Simulation summary

With HSE06 hybrid DFT, we obtain for orthorhombic CaAl2PtPb (space group Fmm2) a cell volume per atom of 21.7 Å³/atom.

With r2SCAN meta-GGA, we obtain for Cu2GaIn3 (space group P-4m2) a cell volume per atom of 19.7 Å³/atom.

Calculations on rhombohedral MnVF6 (space group R-3) with DFT (PBEsol) yield a cell volume per atom of 12.8 Å³/atom.

With r2SCAN+SOC, we obtain for monoclinic Ba2AuIn3 (space group Cm) (+3% equibiaxial strain in (001)) a cell volume per atom of 32.0 Å³/atom.

Calculations on fluorite-type SrF2 with PET-OMAD-S (machine-learned potential) yield a cell volume per atom of 15.9 Å³/atom. Experiment gives it a volume of 15.54 Å³/atom (diffraction).

Calculations on ZrIr2Zn (space group P4/mmm) with r2SCAN meta-GGA yield a cell volume per atom of 15.5 Å³/atom.

Calculations on trigonal ordered Ba0.5Ca0.5AuSb (space group P-3m1) with PET-MAD-S 1.6 (machine-learned potential) yield a cell volume per atom of 28.3 Å³/atom.

With MACE-MPA-0 (machine-learned potential), we obtain for BaTa2As2O11 (space group R-3m) a cell volume per atom of 16.3 Å³/atom.

Calculations on gurimite (Ba3V2O8) (-1% equibiaxial strain in (0001)) with DFT (PBEsol) yield a cell volume per atom of 15.3 Å³/atom. Experiment gives unstrained Ba3V2O8 (R-3m) a volume of 15.70 Å³/atom (diffraction).

Calculations on Th4SiGe3Se4 (space group C2/m) with HISS yield a cell volume per atom of 23.8 Å³/atom.

With HSE06 hybrid DFT, we obtain for RuSe2 (space group Pnnm) a cell volume per atom of 18.0 Å³/atom. In experiments on RuSe2 (Pa-3), the volume is 17.41 Å³/atom (diffraction).

Calculations on monoclinic ordered Hf0.5Zr0.5O2 (space group Pc) with AM05 yield a cell volume per atom of 11.1 Å³/atom.

Calculations on bcc V (+0.75% uniaxial deformation along [111]) with MEAM (force field) yield a cell volume per atom of 14.0 Å³/atom. In experiments on unstrained V (Im-3m), the volume is 13.73 Å³/atom (diffraction).

With PET-MAD-S 1.6 (machine-learned potential), we obtain for tetragonal NaLiRaSnSe4 (space group I-4) (+1.2% uniaxial deformation along [001]) a cell volume per atom of 30.1 Å³/atom.

Calculations on monoclinic Y2O3 (+2.25% uniaxial deformation along [100]) with SevenNet-0+D3(BJ) (machine-learned potential) yield a cell volume per atom of 14.0 Å³/atom. As measured, unstrained Y2O3 (Ia-3) has a volume of 14.87 Å³/atom (diffraction).

Calculations on MoWPt8 (space group P4/m) with OFR2 yield a cell volume per atom of 15.1 Å³/atom.